Q: What does rVV10 give for B2 GdRh?
A: The formation energy is -0.81 eV per atom.
As measured, it has a formation enthalpy of -140 kJ/mol (298 K, high temperature calorimetry).

Task: estimate the r2SCAN+D4 result for TiMn$_{2}$ (P6$_{3}$/mmc).
Answer: formation energy -0.14 eV per atom
Measurements on it find a formation enthalpy of -87 kJ/mol (give or take 0.023, at 298 K, by drop calorimetry).

Q: What does PBEsol give for cubic Na$_{2}$S?
A: The formation energy is -1.07 eV per atom.
Experiment gives it a formation enthalpy of -364.8 kJ/mol (298 K).

Task: estimate the PBE result for tetragonal LaOCl (P4/nmm).
Answer: formation energy -3.17 eV per atom
Experimentally, it has a formation enthalpy of -1014 kJ/mol (powder, average of published experimental values).

Task: estimate the r2SCANh result for NaH3Se2O6 (P21/c).
Answer: formation energy -1.07 eV per atom
In experiments on it, the formation enthalpy is -1316.6 kJ/mol, or -1.1372 eV/atom (single crystal, 298.15 K, solution/reaction calorimetry).

Task: estimate the optB86b-vdW result for Li$_{2}$B$_{4}$O$_{7}$ (I4$_{1}$cd).
Answer: formation energy -2.54 eV per atom
Measurements on Li2B4O7 (I41cd) find a formation enthalpy of -3390 kJ/mol (298.15 K, National Bureau of Standards selected thermochemical value).

Q: What does MS2 give for Bi4Ge3O12 (I-43d)?
A: The formation energy is -1.52 eV per atom.

Task: estimate the RPBE result for K2SO4 (Pnma).
Answer: formation energy -1.73 eV per atom
When K2SO4 (Pnma) is measured, the formation enthalpy is -1437.8 kJ/mol (arcanite, 298 K).

Task: estimate the r2SCANh result for orthorhombic perovskite NaOsO$_{3}$.
Answer: formation energy -1.42 eV per atom

Q: What does LDA give for Zr$_{5}$Pb$_{3}$ (P6$_{3}$/mcm)?
A: The formation energy is -0.35 eV per atom.
In the lab, it shows a formation enthalpy of -404 kJ/mol (give or take 0.032, by direct synthesis calorimetry).

Q: What does HSEsol give for rock-salt TmAs (Fm-3m)?
A: The formation energy is -1.76 eV per atom.
Experimentally, it has a formation enthalpy of -72.8 kcal/mol (NaCl structure).

Task: estimate the LAK result for monoclinic GeP (C2/m).
Answer: formation energy -0.02 eV per atom
Measurements on it find a formation enthalpy of -0.109 eV/atom (298.15 K).

Q: What does vdW-DF-cx give for NdN (Fm-3m)?
A: The formation energy is -1.54 eV per atom.
Experimentally, it has a formation enthalpy of -73 kcal/mol (NaCl type).

Q: What does PBE give for GdSi (Pnma)?
A: The formation energy is -0.81 eV per atom.

Q: What does HSE06 give for Pb7Bi4Se13 (C2/m)?
A: The formation energy is -0.52 eV per atom.

Task: estimate the revPBE result for HfAu3 (Pmmn).
Answer: formation energy -0.47 eV per atom

Q: What does HSEsol give for LaB$_{6}$ (Pm-3m)?
A: The formation energy is -0.60 eV per atom.
Experimentally, it has a formation enthalpy of -400 kJ/mol (cubic hexaboride).

Q: What does PBE give for red bronze KMo$_{3}$O$_{9}$ (C2/m)?
A: The formation energy is -2.02 eV per atom.

Q: What does vdW-DF-cx give for alpha-NaVO3 (C2/c)?
A: The formation energy is -2.38 eV per atom.
In experiments on NaVO3 (C2/c), the formation enthalpy is -1145.8 kJ/mol, or -2.3751 eV/atom (298 K).

Task: estimate the MS2 result for TiRh (P4/mmm).
Answer: formation energy -0.76 eV per atom
Measurements on TiRh (phase not stated) find a formation enthalpy of -0.741 eV/atom (calorimetry at 1400 K, high-temperature mixing calorimetry).

Task: estimate the revPBE result for AgPd(IO$_{3}$)$_{3}$ (P-1) (remark: it relaxed far from the starting structure).
Answer: formation energy -0.14 eV per atom

Task: estimate the BLYP result for BaTi4O9 (Pmmn).
Answer: formation energy -3.22 eV per atom

Q: What does HSE06+D3 give for ZnWO4 (P2/c)?
A: The formation energy is -1.94 eV per atom.
Experiment gives ZnWO4 (P2/c) a formation enthalpy of -293 kcal/mol (298 K).

Q: What does vdW-DF-cx give for beta′-CuZn?
A: The formation energy is -0.10 eV per atom.
Experiment gives CuZn (Pm-3m) a formation enthalpy of -23.9 kJ/mol, or -0.124 eV/atom.

Task: estimate the PBE result for Na$_{2}$In$_{2}$GeSe$_{6}$ (Cc).
Answer: formation energy -0.69 eV per atom

Task: estimate the PBE+D3 result for Cs2AgSbCl6 double perovskite (Fm-3m).
Answer: formation energy -1.43 eV per atom

Task: estimate the LAK result for β-Na$_{2}$S$_{2}$.
Answer: formation energy -1.04 eV per atom
In experiments on it, the formation enthalpy is -1.03 eV/atom (powder, 298.15 K, experimental value quoted from the National Bureau of Standards tables).

Task: estimate the vdW-DF-cx result for vacancy-ordered double perovskite Rb$_{2}$SnBr$_{6}$ (Fm-3m).
Answer: formation energy -1.25 eV per atom

Q: What does PBEsol give for L12 LiAl$_{3}$?
A: The formation energy is -0.09 eV per atom.

Q: What does PET-OMATPES (a learned potential that was trained on r2SCAN), at its own relaxed structure and not DFT's give for α-LiBO$_{2}$?
A: The formation energy is -2.55 eV per atom.
In the lab, it shows a formation enthalpy of -246.7 kcal/mol (298 K).

Q: What does LAK give for In4Se3 (Pnnm)?
A: The formation energy is -0.64 eV per atom.

Task: estimate the BEEF-vdW, with its ensemble's spread result for half-Heusler HfPtSn.
Answer: formation energy -0.87 eV per atom